[r²SCAN+rVV10] CoNi2Cu2Al5 [P4mm], (110) surface, 8.2 Å film: magnetic moment = 0.09 μB per atom
[DFT-r2SCAN] Co2PtNi3 (0001) surface [R-3m], t_film = 18.5 Å: magnetic moment = 1.10 μB per atom
[AM05] Np4AsP3 [Im-3m]: magnetic moment = 1.88 μB per atom
[DFT-PBEsol] Ta3VMn4Co8 [Pm-3m]: magnetic moment = 1.44 μB per atom
[DFT-HSE06] ZnCuCr4Se8 [F-43m]: magnetic moment = 0.80 μB per atom
[LDA+U] ordered KNa1.5Li0.5NiO2 [C222]: magnetic moment = 0.17 μB per atom
[DFT-r2SCAN] L12 FePd3 (311) surface, t_film = 5.8 Å: magnetic moment = 1.12 μB per atom
[BEEF-vdW] Ag2PbMnCl6 [R-3], (11-20) surface, 13.3 Å film: magnetic moment = 0.50 μB per atom
[BEEF-vdW] InMnF3 (100) surface [Ama2], t_film = 6.1 Å (remark: not the ground state): magnetic moment = 1.00 μB per atom
[optPBE-vdW] CeGaO3 [Pnma], (001) surface, 8.1 Å film: magnetic moment = 0.11 μB per atom
[r²SCAN+rVV10] Ni7Al (100) surface [I4/mmm], t_film = 8.7 Å: magnetic moment = 0.50 μB per atom
[DFT-PBEsol] Heusler MnFe2Al [Fm-3m] (remark: not the ground state): magnetic moment = 0.50 μB per atom; vs observed: saturation moment per atom = 0.395 μB (magnetization)